Compound & Symmetry & Case & Method & Remark & Result & experiment \\
\hline
Cd3HgS2Se2 & P3m1, trigonal & under biaxial strain of +2% in the (0001) plane, other dimensions fixed & MACE-MPA-0 (machine-learned potential) & - & energy relative to the unstrained structure 6.843 meV per atom; average of the two in-plane principal stresses (tension taken as positive) 1.848 GPa & - \\
CuPt-type In0.5Ga0.5P & - & - & DFT-PBEsol & - & calculated direct gap E_g,dir 0.447 eV & band gap = 1.8 eV (CuPt-ordered, 298 K, approximate, spontaneously ordered sample) \\
NbVN2 & Ama2 & - & vdW-DF-cx & doubtful: it includes the strain energy of another functional's geometry & formation energy -1.32 eV per atom & - \\
Sn2NbS5Se & P3m1, trigonal & - & optB88-vdW & doubtful: it includes the strain energy of another functional's geometry & formation energy -0.60 eV per atom & - \\
Ni3Li5As4O16 & Pm, monoclinic & - & PBE+U & - & maximum local spin moment 1.790 μ_B & - \\
In2AlAsSb2 & Imm2 & -3% biaxial strain in the (001) plane & DFT-PBE & doubtful & energy relative to the unstrained structure 12.66 meV per atom & - \\
TaNbO5 & I4mm & - & DFT-PBE & - & volume per atom 19.1 Å³/atom & - \\
WZrC & P3m1, trigonal & - & DFT-r2SCAN & - & Debye temperature Θ_D from the average sound velocity 420.6 K & - \\
Ag2Na3F5 & Immm, orthorhombic & - & DFT (LDA) & - & calculated direct gap E_g,dir 1.135 eV & - \\
ordered Hf0.25Zr0.75O2 & Pm, monoclinic & under biaxial strain of +2.4% in the (001) plane, other dimensions fixed & DFT (LDA) & doubtful & m_e* 1.51 m_0 & - \\
Ti3Si3N8 & P-6, hexagonal & - & DFT-PBE & - & calculated E_g 1.92 eV & - \\
Al2Ni2CoTi & P3m1, trigonal & under biaxial strain of +1% in the (0001) plane & DFT-PBE & - & volume per atom 12.6 Å³/atom & - \\
Au4Ga4Se6TeS & Amm2 & - & PET-MAD-S 1.6 (machine-learned potential) & without LO-TO splitting & highest Γ-point phonon frequency 344 cm⁻¹ & - \\
ordered TaAs0.5P0.5 & Imm2, orthorhombic & [010] axis strained uniaxially by +4.5% & DFT-PBE & - & longest As–X distance (X = first-shell neighbor) 2.646 Å; average transverse strain -1.525 % & - \\
RuZrHf2N4 & Pmmm, orthorhombic & under biaxial strain of -1.6% in the (001) plane & PET-MAD-S 1.6 (machine-learned potential) & - & energy relative to the unstrained structure 7.882 meV per atom; average of the two in-plane principal stresses (tension taken as positive) -7.091 GPa & - \\
Pt2In3 & P-3m1 & - & DFT-r2SCAN & - & density of states within about 0.2 eV of the Fermi energy 0.215 states/eV per atom & - \\
TaSiC2 & P63mc & at 5 GPa & DFT-PBEsol & - & length of lattice vector a 3.178 Å; unit-cell parameter c 10.88 Å; density 8.133 g cm⁻³; mean NN distance 1.940 Å; average nearest-neighbor distance at the 4-coordinate Ta site 2.059 Å & - \\
FeO2 & Fd-3m & - & vdW-DF2 & - & density of states within about 0.4 eV of the Fermi energy 0.699 states/eV per atom; spin polarization near the Fermi level -99.56 %; maximum local spin moment 1.817 μ_B & - \\
wurtzite LiI & - & - & DFT-PBEsol & - & volume per atom 31.8 Å³/atom & LiI (Fm-3m): volume = 27.00 Å³/atom (diffraction) \\
ZnMgSi2O6 & R3, rhombohedral & - & rigid-ion Morse (force field) & - & volume per atom 9.2 Å³/atom & - \\
Sb2OSe2 & P4/nmm, tetragonal & - & DFT (LDA) & - & formation energy -0.54 eV per atom & - \\
HgCd2Mg2Se5 & P3m1, trigonal & - & PET-MAD-S 1.6 (machine-learned potential) & without LO-TO splitting & highest Γ-point phonon frequency 313 cm⁻¹ & - \\
Zn5S3SeTe & R3m, rhombohedral & under biaxial strain of -1.2% in the (0001) plane & DFT-PBE & - & calculated direct gap E_g,dir 0.162 eV & - \\
rock-salt ZnO & Fm-3m & - & DFT-r2SCAN & - & volume per atom 9.8 Å³/atom & ZnO (P63mc): volume = 11.90 Å³/atom (293 K, diffraction) \\